DFT results

compound & symmetry & case & functional & remark & result & experiment \\
\hline
γ-Nb$_{4}$N$_{3}$ & - & - & r2SCAN+rVV10//rev-vdW-DF2 & not checked against measurements & E$_{form}$ -1.20 eV atom⁻¹ & - \\
AlB2-type ScB2 & P6/mmm & - & rev-vdW-DF2 & not checked against measurements & E$_{form}$ -0.89 eV atom⁻¹ & formation enthalpy -307 kJ/mol (AlB2 type, solution calorimetry) \\
TiSi (titanium silicide) & Pnma & - & r2SCAN+rVV10 on rescaled r2SCAN geometries & - & E$_{form}$ -0.82 eV atom⁻¹ & TiSi (orthorhombic, Pnma): formation enthalpy -39.2 kcal/mol \\
ZnP$_{4}$ (zinc phosphide) & P4$_{1}$2$_{1}$2 & - & RPBE//rev-vdW-DF2 & not checked against measurements & E$_{form}$ (from solid Zn and black phosphorus) -0.12 eV atom⁻¹ & - \\
Nb3B4 & Immm & - & rev-vdW-DF2 & not checked against measurements & E$_{form}$ -0.79 eV atom⁻¹ & - \\
Nb2N & P-31m & - & DFT (r2SCAN) & - & E$_{form}$ -1.05 eV atom⁻¹ & formation enthalpy -255.6 kJ/mol (298.15 K, combustion bomb calorimetry) \\
wurtzite CuH & - & - & RPBE//rev-vdW-DF2 & not checked against measurements & E$_{form}$ 0.19 eV atom⁻¹ & formation enthalpy 21 kJ/mol, or 0.109 eV/atom (298 K, standard heat of formation) \\
Sc7Cl12 & R-3 & - & optB88-vdW//rev-vdW-DF2 & not checked against measurements; has imaginary modes; open d shells are described poorly without a U & E$_{form}$ -2.05 eV atom⁻¹ & - \\
cubic NbC & - & - & r2SCAN+rVV10//rev-vdW-DF2 & not checked against measurements & E$_{form}$ -0.67 eV atom⁻¹ & formation enthalpy -33.7 kcal/mol (B1, 298 K) \\
Pd2Si & P-62m & - & rev-vdW-DF2 & counts from a falsely ferromagnetic state of an element & E$_{form}$ -0.67 eV atom⁻¹ & formation enthalpy -240.2 kJ/mol, or -0.8297 eV/atom \\
Sc$_{2}$C$_{3}$ (scandium carbide) & I$\bar{4}$3d & - & r2SCAN+rVV10//rev-vdW-DF2 & not checked against measurements; has imaginary modes; counts from a magnetic state of an element, which rev-vdW-DF2 finds nonmagnetic & E$_{form}$ -0.42 eV atom⁻¹ & - \\
PdP$_{3}$ (palladium phosphide) & Im$\bar{3}$ & - & r2SCAN+rVV10//rev-vdW-DF2 & not checked against measurements; counts from a falsely ferromagnetic state of an element & E$_{form}$ (from solid Pd and black phosphorus) -0.29 eV atom⁻¹ & - \\
B2 RhAl & Pm-3m & - & rev-vdW-DF2 in VASP & - & E$_{form}$ -1.07 eV atom⁻¹ & formation enthalpy -212.7 kJ/mol (powder, direct synthesis calorimetry) \\
Nb5P3 & Pnma & - & optB88-vdW//rev-vdW-DF2 & not checked against measurements & E$_{form}$ (from solid Nb and black phosphorus) -0.87 eV atom⁻¹ & - \\
MoZn6 & Fm-3m & - & RPBE//rev-vdW-DF2 & not checked against measurements & E$_{form}$ -0.04 eV atom⁻¹ & - \\
NbP2 & C2/m & - & r2SCAN+rVV10//rev-vdW-DF2 & not checked against measurements & E$_{form}$ (from solid Nb and black phosphorus) -0.79 eV atom⁻¹ & - \\
Pd$_{5}$B$_{2}$ (palladium boride) & C2/c & - & rev-vdW-DF2 & not checked against measurements; counts from a falsely ferromagnetic state of an element & E$_{form}$ -0.26 eV atom⁻¹ & formation enthalpy -179.3 kJ/mol (Mn5C2 type) \\
CdCl2-type NiI$_{2}$ & R$\bar{3}$m & - & optB88-vdW//rev-vdW-DF2 & not checked against measurements; open d shells are described poorly without a U & E$_{form}$ (from solid Ni and I₂ gas) -0.45 eV atom⁻¹ & - \\
Ta$_{4}$N$_{3}$ (tantalum nitride) & I4/mmm & alloy with an ordered atomic arrangement & optB86b-vdW on r2SCAN geometries & - & E$_{form}$ -1.09 eV atom⁻¹ & - \\
NbCl5 & C2/m & - & rev-vdW-DF2 & not checked against measurements; has imaginary modes & E$_{form}$ -1.44 eV atom⁻¹ & formation enthalpy -797.1 kJ/mol (298 K) \\
Mo-Zn compound MoZn$_{7}$ & Fm$\bar{3}$m & - & RPBE//rev-vdW-DF2 & not checked against measurements & E$_{form}$ 0.00 eV atom⁻¹ & - \\
L10 PtZn & P4/mmm & - & optB88-vdW//rev-vdW-DF2 & not checked against measurements & E$_{form}$ -0.56 eV atom⁻¹ & - \\
VCl$_{3}$ (vanadium chloride) & R$\bar{3}$ & - & optB88-vdW//rev-vdW-DF2 & not checked against measurements; has imaginary modes; open d shells are described poorly without a U & E$_{form}$ -1.51 eV atom⁻¹ & formation enthalpy -134 kcal/mol (298 K) \\
HfI$_{4}$ (hafnium iodide) & C2/c & - & rev-vdW-DF2 & not checked against measurements; has imaginary modes & E$_{form}$ (from solid Hf and I₂ gas) -1.21 eV atom⁻¹ & - \\